Simulation summary

With SevenNet-0 (machine-learned potential), we obtain for monoclinic MgPbCdSnTe₄ (P2/m, No. 10) a mean atomic volume of 30.8 A^3/atom.

Calculations on cubic CaYIr₄ (F-43m, No. 216) with PET-OMAD-S (machine-learned potential) yield a mean atomic volume of 17.5 A^3/atom.

Calculations on ScNiAl2 (Cmcm) with PET-OMAD-S (machine-learned potential) yield a mean atomic volume of 15.6 A^3/atom.

With r2SCAN meta-GGA, we obtain for tetragonal YScIn₆ (P4/mmm, No. 123) a mean atomic volume of 24.0 A^3/atom.

With DFT-LDA, we obtain for trigonal Cd₃HgZn₂Te₆ (P3m1, No. 156) a mean atomic volume of 31.5 A^3/atom.

When unstrained Nb3Si (Pm-3m) is measured, the volume is 18.79 Å³/atom (diffraction). With DFT-LDA, we obtain for A15 Nb₃Si (uniaxial [110] strain of +1%) a mean atomic volume of 16.0 A^3/atom.

With SevenNet-l3i5 (machine-learned potential), we obtain for rhombohedral Ta₃Mo₃Pt₂ (R32, No. 155) a mean atomic volume of 16.8 A^3/atom.

Calculations on tetragonal La₅Ag (P4/mmm, No. 123) ((110) plane strained biaxially by +3%) with r2SCAN meta-GGA yield a mean atomic volume of 34.5 A^3/atom.

Calculations on trigonal In₈P₄As₃Sb (P3m1, No. 156) with r2SCAN meta-GGA yield a mean atomic volume of 27.9 A^3/atom.

Calculations on Ba3Al2MoO9 (P-3m1) (at 2 GPa) with B3LYP+SOC yield a mean atomic volume of 12.5 A^3/atom.

In experiments on CdIn2Te4 (I-4), the volume is 34.10 Å³/atom (diffraction). With DFT (PBEsol), we obtain for tetragonal CdIn₂Te₄ (cadmium indium telluride) (I4/m, No. 87) a mean atomic volume of 34.0 A^3/atom.

As measured, ZrCr2 (Fd-3m) has a volume of 15.65 Å³/atom (diffraction). With DFT (PBEsol), we obtain for cubic Laves phase ZrCr₂ a mean atomic volume of 14.6 A^3/atom.

With DFT (PBEsol), we obtain for tetragonal BaLaO₂Cl (P4mm, No. 99) a mean atomic volume of 24.9 A^3/atom.

In the lab, unstrained Ti2N (P42/mnm) shows a volume of 12.37 Å³/atom (diffraction). With HSE06 hybrid DFT, we obtain for ε-dititanium nitride (P4₂/mnm, No. 136) (uniaxial [110] strain of +1.5%) a mean atomic volume of 12.2 A^3/atom.

With r2SCAN meta-GGA, we obtain for rhombohedral Ge₃Si₁₁ (R3m, No. 160) a mean atomic volume of 20.6 A^3/atom.

Calculations on monoclinic Al₃GaO₆ (Pc, No. 7) with DFT (PBEsol) yield a mean atomic volume of 8.6 A^3/atom.